We ran r²SCAN on NbYO4 (P2/c, #13) (under an applied pressure of 7.5 GPa) (remark: without LO-TO splitting) and found that its highest zone-center phonon frequency is 823 cm-1. Experiment gives NbYO4 (M fergusonite (monoclinic), C2/c) at ambient pressure a highest zone-centre phonon of 815 cm⁻¹ (powder, Raman-active modes only, Raman spectroscopy). We ran PBEsol on La2BaO4 (Cmcm, #63) and found that its theoretical smallest direct gap is 2.615 eV. We ran PBEsol on FeCo2Sb (I4/mmm) (-1% biaxial strain in the (001) plane) and found that its volume is 12.5 Å³/atom. We ran r²SCAN+D3(BJ) on rhombohedral WS2 and found that its volume is 18.0 Å³/atom. Experiment gives it a volume of 17.74 Å³/atom (diffraction).